Q: What does DFT (r2SCAN) give for SiZr3O8 in R-3m, no. 166?
A: The computed E_gap is 2.86 eV.

Q: What does HSE06@PBE give for Cs2AgInCl6 double perovskite in Fm-3m (+1% uniaxial strain along [111])?
A: The computed E_gap is 2.26 eV.

Q: What does HSE06@PBE give for anatase-type ZrO2 (under uniaxial strain of -1% in the [001] direction)?
A: The computed E_gap is 5.84 eV.
Experiment gives unstrained ZrO2 (P21/c) a band gap of 5.5 eV.

Q: What does HSE06@PBE give for Si5Ge7 in Cm, no. 8 (P = 3 GPa)?
A: The computed E_gap is 0.78 eV.